Calculated properties

- TiCrMo2C2N2 (space group P-3m1): PBEsol volume 9 Å³/atom
- cobalt ruthenium arsenide CoRuAs (space group F-43m): MS-B86bl volume 14 Å³/atom
- SiSe (space group Cmc2_1): r2SCAN+rVV10 volume 24 Å³/atom
- Sr2V2O7 (space group Cmcm): PBEsol volume 12 Å³/atom; vs expt.: Sr2V2O7 (P41): volume = 14.50 Å³/atom (diffraction)
- intermetallic Ta4HfW5 (space group P4/mmm): PET-OMat-S (machine-learned potential) volume 17 Å³/atom
- CdZnSSe (space group P6_3mc), (10-10) biaxial strain, ε = -1%: PET-OMAD-S+D3(BJ) (machine-learned potential) volume 23 Å³/atom
- COTe (space group R3m), at 0.5 GPa: rVV10 volume 25 Å³/atom
- In2Si2O7 (space group Fd-3m), under 10 GPa: HSE06 volume 9 Å³/atom; vs expt.: In2Si2O7 (C2/m) at ambient pressure: volume = 11.89 Å³/atom (300 K, diffraction)
- hexagonal close-packed Ni: PBEsol volume 10 Å³/atom; vs expt.: Ni (Fm-3m): volume = 10.94 Å³/atom (diffraction)
- magnesium zinc arsenide Mg2ZnAs2 (space group Ibam), [001] axis strained uniaxially by -3%: PBEsol volume 19 Å³/atom
- Ti4Si2CN (space group P-3m1): r²SCAN volume 13 Å³/atom
- LaAlSiO (space group P6_3mc): PBEsol volume 19 Å³/atom
- SrPt2SbGe (space group P4/nmm): PET-OMAD-S (machine-learned potential) volume 21 Å³/atom
- MgCd2SSe2 (space group P3m1): r2SCAN0 volume 21 Å³/atom
- PtZr3S6Se2 (space group R-3m), [0001] axis strained uniaxially by +1.6%: PET-OMat-S (machine-learned potential) volume 24 Å³/atom
- Na6AsPS8 (space group Pm), -1% uniaxial strain along [001]: r²SCAN volume 26 Å³/atom
- CaO (space group P63mc): PBEsol volume 17 Å³/atom; vs expt.: CaO (Fm-3m): volume = 13.91 Å³/atom (diffraction)
- FeB-type MnB (space group Pnma), [010] axis strained uniaxially by -1.5%: PET-OMat-S (machine-learned potential) volume 8 Å³/atom; vs expt.: unstrained MnB (Pnma): volume = 8.58 Å³/atom (diffraction)
- SiGe (space group P-6m2), (10-10) biaxial strain, ε = -0.75%: PBEsol volume 21 Å³/atom
- tungsten iridium oxide WIrO4 (space group Cmmm), (100) biaxial strain, ε = -1%: LDA volume 11 Å³/atom
- molybdenum iridium germanide Mo2IrGe2 (space group P4/mbm): MACE-MPA-0 (machine-learned potential) volume 15 Å³/atom
- Zr3TiC2Sn2 (space group P3m1), +3.6% uniaxial strain along [11-20]: PET-OMAD-S (machine-learned potential) volume 17 Å³/atom
- L12 TaRh3 (space group Pm-3m): LDA volume 14 Å³/atom; vs expt.: volume = 14.38 Å³/atom (diffraction)
- InGa6Sb3As4 (space group R3m): PBEsol volume 26 Å³/atom